Simulation summary

FeRbF4 [#123] ((001) in-plane biaxial strain of +2%) was studied in r²SCAN, where its net magnetization equals 0.0 μ_B/atom.

Within LDA, MoReS4 [P-6m2] (at 2 GPa) is found to have a net magnetization of 0.0 μ_B/atom.

CaSrTi2O6 [P4/mmm] (at 6 GPa) was studied in r²SCAN, where its length of lattice vector a equals 3.849 angstrom, its c-axis lattice parameter equals 7.693 angstrom, its volumetric mass density equals 4.655 g cm⁻³, its average nearest-neighbour interatomic distance equals 2.076 angstrom, its shortest O–neighbor distance in the first coordination shell equals 1.900 angstrom and its longest O bond length in the first coordination shell equals 1.947 angstrom.

ordered Hg0.25Zn0.75S [#6] (P = 3 GPa) was studied in GGA-PBEsol, where its V/N equals 20 Å^3/atom.

Within GGA-PBEsol, w-BN [#186] ((11-20) in-plane biaxial strain of +1.6%) (remark: without LO-TO splitting) is found to have a highest Γ-point phonon frequency of 1096 cm^-1. In experiments on unstrained BN (hexagonal, AA' stacking, P63/mmc), the highest zone-centre phonon is 1367 cm⁻¹ (infrared spectroscopy).

Within GGA-PBE, AlTi3N4 [#221] is found to have a computed VBM–CBM gap of 0.0 eV.

cubic ZrN (biaxially strained by +4.5% in the (110) plane, cell otherwise fixed) was studied in SevenNet-l3i5 (machine-learned potential), where its lowest Γ-point phonon frequency excluding acoustic modes (imaginary reported as negative) equals 303.5 cm^-1.

Within WC, a sheet of GeSc2SeTe3 (remark: doubtful) is found to have a WF of 4.7 eV.